First-principles data

| Formula | Space group | Case | Method | Bulk modulus K [GPa] | experimental value |
|---|---|---|---|---|---|
| MoN | P63/mmc | - | DFT-r2SCAN | 370 | MoN (P63mc): bulk modulus 345 GPa (powder, synchrotron X-ray diffraction in a diamond anvil cell) |
| Th₂H₂Se | P3̄m1 | - | DFT-r2SCAN | 98 | - |
| AuCu3-type ScIn3 | Pm-3m | - | DFT-r2SCAN | 65 | - |
| NiGa | P2₁3 | - | DFT-PBE | 143 | - |
| Li₂Ni₃CuGe₂ | R3m | - | DFT-r2SCAN | 135 | - |
| Rh₃Sn | I4/mmm | spin polarization neglected | DFT-r2SCAN | 224 | - |
| AuIn₂SnP₃ | P3m1 | - | r2SCAN+rVV10 | 62 | - |
| CeSi2 | P6/mmm | - | DFT-r2SCAN | 102 | - |
| KCdBi₂ | I4/mmm | - | DFT-r2SCAN | 22 | - |
| VCo₃B₆ | Amm2 | - | DFT-r2SCAN | 295 | - |
| SmRu₂Si₂ | I4/mmm | - | DFT-r2SCAN | 151 | - |
| GdPt₂Sn | P6₃/mmc | - | r2SCAN+rVV10 | 143 | - |
| NiZnGe | Cmce | - | DFT-r2SCAN | 119 | - |
| Rb₂GeTeO₆ | P3̄1c | - | r2SCAN+rVV10 | 79 | - |
| KBeSi | P-6m2 | - | DFT-r2SCAN | 36 | - |
| 9R-BaGeO3 | R-3m | - | DFT-r2SCAN | 128 | - |